Compound; Space group; System; Method; Remark; Cell volume per atom [Å³ per atom]; experiment
10H-SiC; P3m1; pressure: 12 GPa; HSEsol; -; 9.7; SiC (P3m1) at ambient pressure: volume 10.34 Å³/atom (diffraction)
SrMg2Pd; R3m; -; r2SCAN+SOC; -; 27.1; -
MgLaY; I4mm; -; HSE06; -; 31.8; -
ordered Ga₀.₇₅Al₀.₂₅Sb; Amm2; -; r2SCAN; -; 29.0; -
Ba2YAuO6; Fm-3m; -; PET-MAD-S 1.6+D3(BJ) (machine-learned potential); -; 14.7; -
NiCr; Pmma; -; HSE06; -; 10.6; -
VPt; P4/mmm; under biaxial strain of +1% in the (001) plane; HSE12s+SOC; -; 13.9; unstrained VPt (P4/mmm): volume 14.08 Å³/atom (diffraction)
BaPdZnGa; R3m; -; r2SCAN; -; 24.6; -
HgGeS; P3m1; under biaxial strain of +1.2% in the (0001) plane; r2SCAN+rVV10; -; 25.3; -
Sr2Au; Pnnm; +2.4% biaxial strain in the (010) plane; LDA; -; 39.0; -
A15 Fe; -; under biaxial strain of +2.4% in the (001) plane; PBEsol; -; 11.3; unstrained Fe (Im-3m): volume 11.78 Å³/atom (298 K, diffraction)
ScGaCO; P6₃mc; -; r2SCAN; -; 12.0; -
NbWSiC₃; P3m1; -; PBEsol; -; 12.2; -
VMoN₂; Amm2; -; r2SCAN; -; 9.3; -
Cd₆HfO₈; Fm-3m; -; HISS; -; 13.6; -
Zr₂AuAl₂; P4/mbm; -; N12; -; 18.6; -
CsAg₂Br₃; Immm; -; HSE06; -; 33.3; -
SnMg₃SeTe₃; Pmm2; -; optB88-vdW; -; 35.6; -
MgPt6Si; P4/mmm; -; LDA; -; 14.4; -
Ti₂Re; P-3m1; -; PET-OMAD-S (machine-learned potential); -; 15.1; -
ScZr₂Zn₆; P6/mmm; -; PET-OMat-S (machine-learned potential); -; 17.5; -
scrutinyite (PbO₂); -; under uniaxial strain of -1% in the [100] direction; vdW-DF3-opt2; -; 13.9; unstrained PbO2 (Pbcn): volume 13.49 Å³/atom (diffraction)
HfCo2B2; I4/mmm; -; r2SCAN+rVV10; -; 9.9; -
alpha-quartz SiO₂; P3₂21; under uniaxial strain of +1.5% in the [0001] direction; PET-OMat-S+D3(BJ) (machine-learned potential); -; 12.8; unstrained SiO2 (P3121): volume 12.58 Å³/atom (diffraction)
MgBeSi₂P₄; I-4; -; LDA; -; 18.3; -
CsLi5Bi2; P3m1; -; PBEsol+D3(BJ); -; 25.8; -
Ca4TaNbN6; C2; -; r2SCAN; -; 15.3; -
AgBi₃O₆; P2/m; -; HSE06; -; 15.4; -
ScAgCuSn; F-43m; -; HSE06; -; 18.1; -
Mn₂IrSn; F-43m; -; HSE06; not the ground state; 16.5; -
L12 TiPd3; Pm-3m; -1% biaxial strain in the (001) plane; WC; -; 14.4; unstrained TiPd3 (Pm-3m): volume 13.94 Å³/atom (diffraction)
ZrTi₅C₆; P4/mmm; -; PET-MAD-S 1.6 (machine-learned potential); -; 10.8; -